Calculated properties

According to PBEsol, hexagonal ScTe (scandium monotelluride) in P63/mmc, #194 has a density of states within about 0.4 eV of the Fermi level of 0.623 states/eV per atom.
According to HSE06, AlB2-type magnesium diboride has a theoretical band gap of 0.00 eV. As measured, it has a band gap of 0 eV (a metal, no gap).
According to PET-OMat-S (machine-learned potential), Ta2AsP in Imm2 (1 + 1 superlattice) has a formation energy of -0.72 eV/atom.
According to PBEsol, L12 TiCo3 in Pm-3m, #221 has a net magnetic moment of 0.60 μB/atom.